| compound | symmetry | case | theory | formation energy [eV/atom] | measured |
|---|---|---|---|---|---|
| orthorhombic Os2Rh | Cmcm | - | r²SCAN | 0.0 | - |
| tetragonal BaMg7Hg2 | P4/mmm | - | GGA-PBEsol | -0.2 | - |
| BiSI | P4/nmm | - | r2SCAN+rVV10 | -0.4 | BiSI (Pnma): formation enthalpy -121.2 kJ/mol (powder, 298 K, EMF with an ionic-liquid electrolyte) |
| ThAlB | P63/mmc | - | r2SCAN+rVV10 | -0.4 | - |
| tetragonal OsGaAl | P4/nmm | - | r2SCAN+rVV10 | -0.4 | - |
| SrIn3 | I4/mcm | - | r2SCAN+rVV10 | -0.4 | - |
| rhombohedral Cs4MgI6 | R-3c | - | r²SCAN | -1.6 | - |
| YTh2C | P-3m1 | no spin | r²SCAN | -0.2 | - |